Computed values

C₂H₈BrN (C2/m)
functional: N12
average electron effective mass: 0.91 m0

In₃GaAs₃Bi (P4/mmm)
functional: r2SCAN+rVV10
D(E) averaged from about 0.2 eV below to about 0.2 eV above E_F: 0.503 states/eV per atom

Ag₇In (Pmmm)
functional: HSE
calculated energy gap: 0.0 eV

ordered Zr₀.₅Ti₀.₅SeTe (P3̄m1)
functional: r2SCAN+rVV10
E_form: -1.1 eV atom⁻¹

Ir8Li3CuGe4 (I4/mmm)
functional: GGA-PBEsol
V/N: 13 Å³/atom

Ta₄As₅ (I4/m)
functional: r²SCAN
V/N: 19 Å³/atom

ordered Ag₂Se₀.₅S₀.₅ (R3̄m)
functional: MACE-MPA-0 (machine-learned potential)
remark: without LO-TO splitting
maximum zone-center phonon frequency (no LO-TO splitting): 210 1/cm

ordered Pd₂AgZn₀.₅Cd₀.₅ (P4/mmm)
functional: optB86b-vdW
E_form: -0.3 eV atom⁻¹

In₂Cu₃SnSb₃ (Cm), uniaxial strain ε = +1.5% along [010]
functional: PET-MAD-S 1.6 (machine-learned potential)
strain energy E_s: 0.364 meV atom⁻¹
applied uniaxial stress (σ > 0 for tension): 0.256 GPa

K₂IrF₆ (potassium hexafluoroiridate(IV)) (P3̄m1)
functional: GGA-PBEsol
V/N: 15 Å³/atom
lab value: volume 15.00 Å³/atom (diffraction)

LiCd₂GaS₄ (I4̄)
functional: GGA-PBEsol
remark: without LO-TO splitting
maximum zone-center phonon frequency (no LO-TO splitting): 396 1/cm

BiRuF₆ (R3̄)
functional: DFT-LDA
D(E) averaged from about 0.2 eV below to about 0.2 eV above E_F: 0.885 states/eV per atom
spin polarization around the Fermi energy: -99.48 %
maximum site-projected spin moment: 0.790 μB

Ti₄Co (Ibam)
functional: GGA-PBEsol
E_form: -0.1 eV atom⁻¹

LaTlS₂ (Imma)
functional: r²SCAN
average electron effective mass: 0.82 m0

Co₂Pd₂Ni₃ (R3m)
functional: SevenNet-l3i5 (machine-learned potential)
E_form: 0.1 eV atom⁻¹

TiNBr (titanium nitride bromide) (R3̄m), under biaxial strain of +0.75% in the (0001) plane
functional: TASK
calculated lowest direct band-gap energy E_dir: 1.764 eV

Li2MgSiS4 (I-4), -1% biaxial strain in the (001) plane
functional: HSE
calculated energy gap: 4.6 eV

TaWPtS₆ (Cm)
functional: BEEF-vdW
remark: doubtful: the average over energy may be far from the value at the Fermi level itself, and can even change the other way
D(E) averaged from about 0.2 eV below to about 0.2 eV above E_F: 0.421 states/eV per atom

Ta₅Cr₄Ni (P4/mmm)
functional: PET-OMat-S (machine-learned potential)
E_form: -0.1 eV atom⁻¹

Mg₂ScN (R3̄m)
functional: GGA-PBEsol
bulk modulus K: 62 GPa

NbMnGa (P6₃/mmc)
functional: r²SCAN
calculated energy gap: 0.0 eV

C₆H₅ClN₂ (P1̄), P = 6 GPa
functional: HISS
calculated energy gap: 3.6 eV

CuAl₆ (I4/mmm), under biaxial strain of -0.75% in the (001) plane
functional: r²SCAN
D(E) averaged from about 0.2 eV below to about 0.2 eV above E_F: 0.340 states/eV per atom
strain energy E_s: 0.761 meV atom⁻¹
average in-plane stress (tensile positive): -0.980 GPa

MgZr₃C₂ (P6₃/mmc)
functional: SOGGA
D(E) averaged from about 0.4 eV below to about 0.4 eV above E_F: 0.549 states/eV per atom